Na2ZnSiO4 (Pc): theory against experiment

### Density
| source | value | notes |
|---|---|---|
| HSE | 3.35 g/cm³ | calculated |
| GGA-PBE | 3.25 g/cm³ | calculated |
| r²SCAN | 3.39 g/cm³ | calculated |
| r2SCANh | 3.4 g/cm³ | calculated |
| r2SCAN+rVV10 | 3.43 g/cm³ | calculated |
| measured | 3.4 g/cm³ | single crystal |

### Volume
| source | value | notes |
|---|---|---|
| the RPA on the volume (on PBEsol's orbitals) | 12.63 Å³/atom | calculated |
| MACE-MPA-0 (machine-learned potential) | 13.12 Å³/atom | calculated |
| r2SCAN+rVV10 | 12.32 Å³/atom | calculated |
| r²SCAN | 12.46 Å³/atom | calculated |
| HSE | 12.61 Å³/atom | calculated |
| GGA-PBE | 13.03 Å³/atom | calculated |
| r2SCANh | 12.4 Å³/atom | calculated |
| measured | 12.51 Å³/atom | diffraction |